Calculated properties

compound & symmetry & case & method & remark & result & observed \\
\hline
Li2AgBi & F-43m & - & DFT-PBEsol & - & average volume per atom 19.0 A^3/atom & volume 19.10 Å³/atom (diffraction) \\
CoGe2 & Cmce & +1% uniaxial strain along [010] & PET-MAD-S 1.6 (machine-learned potential) & - & average volume per atom 14.1 A^3/atom & - \\
ordered Mg0.75Zn0.25O & C2/m & - & GW (G0W0@PBE) & - & computed band gap E_g 5.46 eV & - \\
ordered CdS0.5Te0.5 & P-4m2 & +0.5% biaxial strain in the (110) plane & DFT-PBE & - & computed band gap E_g 0.42 eV & - \\
Se4TaW & P-6m2 & +1.5% uniaxial strain along [11-20] & PBE+D3(BJ) & - & mean transverse strain ε_trans -0.385 % & - \\
GaP2Sb & Pmmn & - & DFT-PBE & doubtful & mean density of states in a window of roughly ±0.2 eV centred on E_F 0.334 states/eV per atom & - \\
FeNbO4 & Cmmm & spins ferromagnetic & LAK & - & net spin moment 0.83 μB/atom & - \\
BNbRu & P-62m & -3% uniaxial strain along [11-20] & PW91 & - & mean density of states in a window of roughly ±0.2 eV centred on E_F 0.623 states/eV per atom & - \\
S2Ti & I-42d & at 1 GPa & DFT-r2SCAN & - & computed direct band gap 1.968 eV & - \\
ordered CsGeCl1.5Br1.5 & Cm & - & HSE06@PBE & - & computed direct band gap 1.285 eV & - \\
ordered CdS0.5Se0.5 & P3m1 & +1% uniaxial strain along [0001] & DFT-PBEsol & - & mean transverse strain ε_trans -0.323 % & - \\
ordered CdSe0.5Te0.5 & R3m & - & DFT-HSE06 & - & computed band gap E_g 1.09 eV & - \\
Ga3P2As & Imm2 & - & DFT-PBEsol & - & heat of formation -0.37 eV per atom & - \\
PtSe4Sn & - & freestanding sheet & DFT-PBE & - & ionization energy 5.50 eV & - \\
CGe5Si6 & Cm & - & SevenNet-0 (machine-learned potential) & - & average volume per atom 19.5 A^3/atom & - \\
Pt5AgCu3Al3 & P2/m & - & MACE-MPA-0 (machine-learned potential) & - & G_Hill 69.63 GPa; Young's modulus (Voigt–Reuss–Hill average) 185.3 GPa; Poisson's ratio (Voigt–Reuss–Hill average) 0.330; longitudinal sound velocity v_l (polycrystalline) 4.575 km s⁻¹; transverse wave speed c_T in a polycrystalline solid 2.303 km s⁻¹; elastic Debye temperature θ_D 316.9 K & - \\